First-principles data

r²SCAN gives CaTiNi2 (P4/mmm) a volume per atom of 16.3 Å3/atom.
r2SCAN+rVV10 gives Rb2SmAcSe4 (#10) a volume per atom of 33.6 Å3/atom.
r²SCAN predicts that ScNi8P2 (#12) has a volume per atom of 11.6 Å3/atom.
r²SCAN gives Rb2PbTe3O12 (#166) a volume per atom of 15.2 Å3/atom.
r2SCAN+rVV10 gives C12H19BiN2O4S (#7) a volume per atom of 10.2 Å3/atom.
r²SCAN gives ThAsS (#129) a volume per atom of 22.6 Å3/atom.
r²SCAN gives Yb(SeO3)F (#14) a volume per atom of 13.1 Å3/atom.
r2SCAN+rVV10 predicts that C12H9NO3 (#2) has a volume per atom of 9.8 Å3/atom.
r2SCAN+rVV10 gives C24H16Mo3N4O9 (#5) a volume per atom of 11.4 Å3/atom.
r²SCAN predicts that Pd6Ag5Sn (#10) has a volume per atom of 16.3 Å3/atom.
r²SCAN gives Ba8Ti3Nb4O24 (#156) a volume per atom of 14.1 Å3/atom.
r²SCAN gives Zn2SnTa2O8 (#15) a volume per atom of 12.6 Å3/atom.
r²SCAN predicts that Mg2Ni2In (#15) has a volume per atom of 16.5 Å3/atom.
r²SCAN predicts that RbPu3F10 (#225) has a volume per atom of 15.9 Å3/atom.
r2SCAN+rVV10 predicts that Bi2Po3 (#166) has a volume per atom of 36.8 Å3/atom.
r²SCAN gives ErCoIn5 (#123) a volume per atom of 21.7 Å3/atom.
r²SCAN gives Sb2O3 (#14) a volume per atom of 18.3 Å3/atom. Experimentally, Sb2O3 (Fd-3m) has a volume of 17.34 Å³/atom (diffraction).
r²SCAN predicts that Zr5TiIn4 (#123) has a volume per atom of 21.7 Å3/atom.
r²SCAN predicts that Ca3Ag4Si4 (Immm) has a volume per atom of 20.9 Å3/atom.
r²SCAN gives SrAuAl (#198) a volume per atom of 26.5 Å3/atom.
r²SCAN predicts that YSc2ZrN4 (P2/m) has a volume per atom of 12.3 Å3/atom.
r²SCAN gives AgCrZrS4 (#74) a volume per atom of 20.6 Å3/atom.
r²SCAN predicts that Ag4Zn3Al (#139) has a volume per atom of 15.7 Å3/atom.
r²SCAN predicts that GaSbF6 (#12) has a volume per atom of 15.4 Å3/atom.